## 2H-AuAlO2 (P63/mmc), +1% biaxial strain in the (0001) plane
GGA-PBEsol results
volume: 11.4 Å³/atom

## t-Te, +0.8% uniaxial strain along [1-100]
r²SCAN+D3(BJ) results
volume: 33.9 Å³/atom
experimental value: unstrained Te (P3121): volume = 33.94 Å³/atom (diffraction)

## alpha-AuO$_2$F$_6$, +1.5% biaxial strain in the (001) plane
r²SCAN+D3(BJ) results
volume: 12.7 Å³/atom
experimental value: unstrained AuO2F6 (P-1): volume = 13.27 Å³/atom (diffraction)

## ordered Ge$_{0.9375}$Si$_{0.0625}$ (Pm), at 3 GPa
PET-MAD-S 1.6 (machine-learned potential) results
volume: 21.8 Å³/atom

## C7 Sn1 (Cm)
GGA-PBEsol results
volume: 10.3 Å³/atom

## ordered Si$_{1.5}$Ge$_{0.5}$C (P3m1)
GGA-PBE results
volume: 13.3 Å³/atom

## HfTiMo2Si4 (Pm)
PET-OMat-S (machine-learned potential) results
volume: 15.0 Å³/atom

## TiMo2ReS8 (Imm2)
GFN1-xTB (tight binding) results
remark: doubtful: it relaxed to a cell whose proportions differ from the given one's by over 8%
volume: 17.1 Å³/atom

## TaMo (R-3m), +3% biaxial strain in the (0001) plane
r²SCAN results
volume: 17.3 Å³/atom

## rock-salt MgS (Fm$\bar{3}$m)
r²SCAN results
volume: 17.5 Å³/atom
experimental value: volume = 17.61 Å³/atom (diffraction)

## h-ScN (P63/mmc)
WC results
volume: 13.2 Å³/atom
experimental value: ScN (Fm-3m): volume = 11.39 Å³/atom (diffraction)

## Co2 Fe3 O5 (R$\bar{3}$m), -1% uniaxial strain along [0001]
PET-OMat-S (machine-learned potential) results
remark: doubtful: it relaxed to a cell whose proportions differ from the given one's by over 8%
volume: 10.3 Å³/atom

## Cl2 N2 Nb1 W1 (Cm), -1.2% biaxial strain in the (100) plane
vdW-DF-C09 results
volume: 14.4 Å³/atom

## In1 O5 Sr2 V1 (Ima2)
PBE+U results
volume: 15.5 Å³/atom

## Hf2 Ni1 Ru1 (P4/mmm), +2% biaxial strain in the (001) plane
GGA-PBE results
volume: 17.0 Å³/atom

## Ag1 Cu1 Pd1 Sn1 (R3m)
GGA-PBEsol results
volume: 15.9 Å³/atom

## BaSrZr2O6 (P4/mmm), +0.75% biaxial strain in the (001) plane
rigid-ion Morse (force field) results
volume: 14.8 Å³/atom

## stibiocolumbite (SbNbO$_4$)
r²SCAN results
volume: 13.6 Å³/atom
experimental value: volume = 13.47 Å³/atom (diffraction)

## Mo1 N2 Ti1 (P$\bar{6}$m2)
r²SCAN results
volume: 11.4 Å³/atom

## SrCaNi5Zn5 (Cmm2)
TPSS results
volume: 15.2 Å³/atom

## GaSbBr (P-3m1)
PBE+D3(BJ) results
volume: 26.3 Å³/atom

## Ir8 Nb3 Ti1 (P$\bar{4}$m2)
MACE-MPA-0 (machine-learned potential) results
volume: 16.2 Å³/atom

## Eu1 K2 Sb2 Zn1 (Pmc2$_1$)
PBE+U results
volume: 32.8 Å³/atom

## Cu1 H2 (P4$_2$/mnm)
GGA-PBE results
volume: 8.7 Å³/atom

## Mo1 Ti1 (R$\bar{3}$m), at 3 GPa
GGA-PBEsol results
volume: 15.5 Å³/atom

## Ba1 Te3 Ti1 (Pm)
GGA-PBE results
volume: 33.3 Å³/atom

## Cu1 Mg2 O4 Zn1 (R3m)
WC results
volume: 9.5 Å³/atom

## Co2 F7 Na1 Sr1 (Imma)
PBE+U results
volume: 13.9 Å³/atom

## ordered SnSe$_{1.25}$S$_{0.75}$ (Cm), +1.5% uniaxial strain along [001]
MACE-MPA-0+D3(BJ) (machine-learned potential) results
volume: 24.6 Å³/atom

## Al1 Cu1 O6 Sn2 (R3)
rigid-ion Morse (force field) results
volume: 10.4 Å³/atom

## P2 Pb1 Si1 (P3m1)
r²SCAN+rVV10 results
volume: 26.0 Å³/atom

## As1 F6 Li1 (R$\bar{3}$), +2% biaxial strain in the (10-10) plane
CHGNet 0.3.0+D3(BJ) (machine-learned potential) results
volume: 12.0 Å³/atom